Calculated properties

According to DFT-r2SCAN, the (001) surface of LiInSi2O6 (C2/c) (10.1 Å film) has a surface energy of 1.44 J/m².
At the DFT-PBEsol level, the neutral H interstitial in Ta2Mo (I4/mmm) (in the tantalum-rich limit, using a cell of 27 atoms) shows a formation energy of -0.39 eV.
According to r2SCAN+SOC, PdAuCuSn2 (P3m1) (remark: doubtful: it includes the strain energy of another functional's geometry) has a formation energy of -0.16 eV per atom.
According to DFT-r2SCAN, the (1 1 0) face of KNa2P (Fm-3m) (film thickness 5.1 Å) has an ionization potential of 2.26 eV.
According to DFT-r2SCAN, a neutral O vacancy (site 3 of 8) in Cd3ZnSn2O8 (Pm) (28-atom cell, from the pure elements) has a formation energy of 3.93 eV.
At the B3LYP level, S substituting for Se in Rb2CdSe2O6 (R-3m) (1 in 6) shows a calculated widest gap near the Fermi level of 5.132 eV and a calculated gap between filled and empty levels of 5.132 eV. As measured, undoped Rb2CdSe2O6 (R-3m) has a band gap of 4.75 eV (powder, UV-vis diffuse reflectance).
At the DFT-PBEsol level, Ca4AuAgN2 (Amm2) shows a volume of 19.3 Å³ per atom.
According to HISS, MgTe (Fm-3m) has an onset of strong absorption (10 per μm) of 3.380 eV, a reflectance at 589 nm of 23.88 %, a refractive index at 589 nm of 2.912, an extinction coefficient at 589 nm of 0.000, a refractive index at 193 nm of 2.215 and an extinction coefficient at 193 nm of 2.679.
According to rVV10, C substituting for N (next to 6 W) in W2MoN3 (P-6m2) (on 1 of 12 sublattice sites) has a density of states within about 0.4 eV of the Fermi level of 0.497 states/eV per atom.
At the DFT-PBEsol level, a neutral Cd interstitial in Na2CdBr4 (Cmmm) (28-atom cell) shows a calculated widest gap near the Fermi level of 1.844 eV and a calculated gap between filled and empty levels of 0.956 eV.
According to DFT-PBEsol, InAl2P2Sb (I-4m2) has a bulk modulus of 67 GPa.
According to MACE-MPA-0 (machine-learned potential), Ru4Co4Ni3Rh (Fmm2) has a transverse speed of sound in a polycrystal of 3.385 km/s and an elastic Debye temperature of 485.0 K.